First-principles data

Calculations on alpha-Sr2VO4 [I4/mmm] ((001)-plane biaxial strain: +2%) with DFT-LDA yield a magnetic moment of 0.10 μB per atom.
Calculations on Mg3NiO4 [Pm-3m] with DFT-LDA yield a magnetic moment of 0.00 μB per atom.
Calculations on Fe2GaB2 [P2/m] with HSE06 hybrid DFT yield a magnetic moment of 0.69 μB per atom.
With LAK, we obtain for FeGe2 [I4/mcm] (+2.4% biaxial strain in the (110) plane) a magnetic moment of 0.66 μB per atom.
Calculations on BaNiZnBr6 [P312] with WC yield a magnetic moment of 0.22 μB per atom.
With HSE06 hybrid DFT, we obtain for WCo8 [I4/mmm] a magnetic moment of 1.67 μB per atom.
With WC, we obtain for hexagonal MnCoGe [P63/mmc] a magnetic moment of 1.08 μB per atom. In experiments on MnCoGe (P63/mmc), the saturation moment per atom is 0.9267 μB (hexagonal Ni2In-type, literature measurement).
With mBEEF, we obtain for CoPt2Ni2 [I4mm] a magnetic moment of 0.89 μB per atom.